MoReS2Se2 (P-6m2), +1.5% uniaxial strain along [11-20] | LDA (VWN) | calculated band gap 0.0 eV
Ga3PAs2 (P3m1) | DFT (LDA) | calculated band gap 0.4 eV
Bi2InAg (Immm), (001) biaxial strain, ε∥ = +2%, ε⊥ = 0 | DFT-PBE | calculated band gap 0.0 eV
MnBi2Te4, sheet, +1.6% biaxial strain in its plane | hybrid DFT (HSE06) (remark: doubtful: the step to a band edge, which was taken from another method's bands, may not hold here) | calculated band gap 1.3 eV
Ni4PtFeMn2 (Pmm2) | DFT (r2SCAN) | calculated band gap 0.0 eV
ordered Sn1.5Ge0.5SiN4 (Pm) | HSE06@PBE | calculated band gap 2.7 eV
SnCdS2 (R3m), +0.75% uniaxial strain parallel to [1-100] | PBE0@PBE | calculated band gap 1.2 eV
ordered Cd0.5Zn0.5SnO3 (R3), 46% unlike-species pairs, R3 ordering | DFT-PBEsol | calculated band gap 1.0 eV
LuLaSe3 (P21/m) | HSE06@PBE | calculated band gap 2.3 eV
ordered Hf0.25Zr0.25Ti0.5O2 (Pm) | DFT (r2SCAN) | calculated band gap 3.7 eV
AlInO3 (R32), biaxial ε∥ = -3%, (0001) plane | DFT-PBEsol | calculated band gap 2.8 eV
ordered GaSb0.25As0.75 (P-43m), +1.5% uniaxial strain parallel to [110] | DFT-PBEsol | calculated band gap 0.0 eV; vs expt.: GaSb0.25As0.75 (alloy, F-43m): band gap = 1.08 eV (film, 300 K, photoemission)
HfZrO4 (Cmmm) | PBE0@PBE | calculated band gap 6.5 eV
RuCoNa2O4 (C2/m), biaxial ε∥ = +1.6%, (100) plane | DFT-PBE | calculated band gap 0.0 eV
Z-phase CrNbN, (001) biaxial strain, ε∥ = -1.5%, ε⊥ = 0 | DFT (r2SCAN) | calculated band gap 0.0 eV
In2SeS (Pmn21) | HSE06@PBE | calculated band gap 1.1 eV
Ga2PbO4 (Cc) | HSE06@PBE | calculated band gap 4.7 eV
β-K2CO3 (C2/c), +1.5% uniaxial strain along [010] | PBE+D3 | calculated band gap 4.1 eV
zinc-blende ZnS (F-43m) | PBEsol0 | calculated band gap 3.8 eV; vs expt.: band gap = 3.8 eV (cubic, single crystal)
GaBP2 (P3m1), biaxial ε∥ = +1%, (0001) plane | GW (G0W0@PBEsol) | calculated band gap 1.1 eV
ordered MgS0.5Se0.5 (P-4m2), biaxial ε∥ = +3.6%, (001) plane | HSE06@PBE | calculated band gap 3.6 eV
InN, biaxial ε∥ = -2.25%, (10-10) plane | DFT-PBE | calculated band gap 0.0 eV; vs expt.: unstrained InN (wurtzite, P63mc): band gap = 0.69 eV (0 K)
FeIrLi2O4 (R-3m) | DFT-PBEsol | calculated band gap 0.0 eV
Sn2S3Se, sheet, +6% uniaxial strain along a shortest lattice vector | hybrid DFT (HSE06) | calculated band gap 1.8 eV
Cs2MoNaF6 (Fm-3m) | optB86b-vdW | calculated band gap 1.9 eV
GeGa2Te4 (R3m) | r2SCAN+rVV10 | calculated band gap 0.0 eV
K3P (P63/mmc) | hybrid DFT (HSE06) | calculated band gap 0.9 eV
ordered Zr0.8Hf0.2O2 (Immm), P = 12 GPa | DFT-PBEsol | calculated band gap 3.5 eV
AsNbS4 (P-6m2) | PBE+D3(BJ) | calculated band gap 0.0 eV
ordered MoS1.5Se0.5 (P-3m1) | DFT (r2SCAN) | calculated band gap 0.7 eV; vs expt.: MoS1.5Se0.5 (alloy, P63/mmc): optical gap = 1.79 eV (1 layer, photoluminescence)
NiCo3Si4 (P21), biaxial ε∥ = +1.5%, (100) plane | PBE+rVV10L | calculated band gap 0.0 eV
Tc4MgO8 (R-3m) | DFT-PBE | calculated band gap 0.0 eV